First-principles data

| Formula | Space group | System | experiment | Theory | Remark | Result |
|---|---|---|---|---|---|---|
| Pd | Fm-3m | -0.75% biaxial strain in the (111) plane | unstrained Pd (Fm-3m): volume = 14.71 Å³/atom (diffraction) | DFT (r2SCAN) | - | cell volume per atom 14.8 Å³/atom |
| ZnPb₅Se₆ (zinc lead selenide) | C2/m | at the lattice parameters of CdPb₅Se₆ | - | GLLB-SC | - | calculated E_g^dir 1.677 eV |
| Cu₂NiCo intermetallic | P4/mmm | - | - | hybrid DFT (HSE06) | - | N(E) within ~0.2 eV of E_F 0.249 states/eV per atom; near-E_F spin polarization -4.88 %; maximum atom-resolved spin moment 2.425 Bohr magnetons |
| Ti3S5O | P31m | - | - | rVV10 | - | cell volume per atom 18.9 Å³/atom |
| Ga2Al3As5 | I-4m2 | - | - | r2SCAN+D3(BJ)+SOC | - | calculated electronic band gap 1.62 eV |
| InCuHfSe₃ (indium copper hafnium selenide) | Cmcm | - | - | DFT (r2SCAN) | - | calculated electronic band gap 0.74 eV |
| BiZnS₂I | C2/m | - | - | DFT (PBEsol) | - | elastic Debye temperature θ_D 217.9 K |
| Ga₂TeSe | P6̄m2 | - | - | vdW-DF2 | without LO-TO splitting | highest phonon wavenumber at q = 0 (without LO–TO splitting) 256 1/cm |
| AgAuIn4 | P4/mmm | on the lattice of NiAuIn4 | - | OFR2 | - | N(E) within ~0.2 eV of E_F 0.317 states/eV per atom |
| CaBaAsF | P4/nmm | - | - | SevenNet-l3i5+D3(BJ) (machine-learned potential) | without LO-TO splitting | highest phonon wavenumber at q = 0 (without LO–TO splitting) 258 1/cm |
| Ba2SF2 | P-3m1 | - | - | vdW-DF-C09 | - | elastic constant C33 90.35 GPa; elastic constant C44 28.67 GPa; isotropic Poisson ratio (VRH) 0.307; polycrystalline P-wave velocity 4.364 km s⁻¹; v_t (polycrystal) 2.303 km s⁻¹; elastic Debye temperature θ_D 264.5 K |
| In₂ZnSeS₃ | Cm | - | - | DFT (PBEsol) | - | electron effective mass m* 0.15 m0 |
| MgAgBi intermetallic | P4/nmm | - | - | hybrid DFT (HSE06) | without LO-TO splitting | highest phonon wavenumber at q = 0 (without LO–TO splitting) 176 1/cm |
| hexagonal ZnSe | - | (101̄0) biaxial strain, ε_∥ = -4.5%, ε_⊥ = 0 | unstrained ZnSe (wurtzite, P63mc): band gap = 2.8 eV (300 K, direct) | HISS | - | calculated E_g^dir 3.296 eV |
| La₂NdYPd₄ intermetallic | Cm | - | - | DFT (PBEsol) | - | cell volume per atom 23.4 Å³/atom |
| ZnMnHg₂S₂Se₂ | P1 | (001) biaxial strain, ε = +3% | - | PBEsol+U | - | total magnetic moment per atom 0.00 μB/atom |
| CaPt₃Cu₂ intermetallic | P6/mmm | at the lattice parameters of BaPt₃Cu₂ | - | HSE12s+SOC | - | calculated electronic band gap 0.00 eV |
| D022 Ni₃V | I4/mmm | - | - | MEAM (force field) | without LO-TO splitting | highest phonon wavenumber at q = 0 (without LO–TO splitting) 426 1/cm |
| AlNaAsH | P6₃mc | - | - | PET-MAD-S 1.6 (machine-learned potential) | - | heat of formation -0.54 eV/atom |
| SrIrZn₂ intermetallic | R3m | (0001) biaxial strain, ε = -4.5% | - | DFT (r2SCAN) | - | cell volume per atom 20.8 Å³/atom |
| Zr₄PdAg intermetallic | Cmmm | - | - | r2SCAN+SOC | - | cell volume per atom 20.7 Å³/atom |
| Sc₂SnSe₄ (scandium tin selenide) | C2/m | - | - | PET-OMAD-S (machine-learned potential) | - | Hill shear modulus 23.02 GPa; isotropic Young's modulus in the Voigt–Reuss–Hill (VRH) scheme 58.88 GPa; isotropic Poisson ratio (VRH) 0.279; polycrystalline P-wave velocity 3.927 km s⁻¹; v_t (polycrystal) 2.175 km s⁻¹; elastic Debye temperature θ_D 244.9 K |
| MnCoF₆ (manganese cobalt fluoride) | R3̄ | - | - | hybrid DFT (HSE06) | not the ground state | maximum atom-resolved spin moment 2.728 Bohr magnetons |
| V₃Ta₂WC₆ (vanadium tantalum tungsten carbide) | P4mm | - | - | DFT (PBEsol) | - | heat of formation -0.44 eV/atom |
| Nb₃Rh intermetallic | Pm3̄n | (001) biaxial strain, ε_∥ = +1.5%, ε_⊥ = 0 | - | DFT (r2SCAN) | - | mean nearest-neighbour distance 2.671 Å; minimum distance from Nb to its nearest neighbors 2.574 Å; longest Nb bond length in the first coordination shell 3.192 Å |
| Mg₂CoPtCu₄ intermetallic | I4/mmm | - | - | MS-B86bl | not the ground state | cell volume per atom 13.3 Å³/atom |
| Cd2Sn2As2BiSb | C2 | +2.4% uniaxial strain along [100] | - | DFT-LDA | - | minimum optical phonon frequency ω_min at the Γ point (imaginary modes negative) 34.56 1/cm |
| CuAg2Pd | I4/mmm | - | - | hybrid DFT (HSE06) | without LO-TO splitting | highest phonon wavenumber at q = 0 (without LO–TO splitting) 190 1/cm |
| IrAl₄ intermetallic | R3̄m | - | - | DFT (PBEsol) | - | cell volume per atom 15.3 Å³/atom |
| Pd₂P₄SO₁₁ | P2 | - | - | MACE-MPA-0 (machine-learned potential) | - | elastic Debye temperature θ_D 350.4 K |
| CaB2SiO6 | R-3 | -1% biaxial strain in the (11-20) plane | - | DFT (r2SCAN) | without LO-TO splitting | highest phonon wavenumber at q = 0 (without LO–TO splitting) 1280 1/cm |
| BiNaSeTe | R3m | - | - | DFT (PBEsol) | doubtful | orientationally averaged effective hole mass (harmonic average) 0.550 m0 |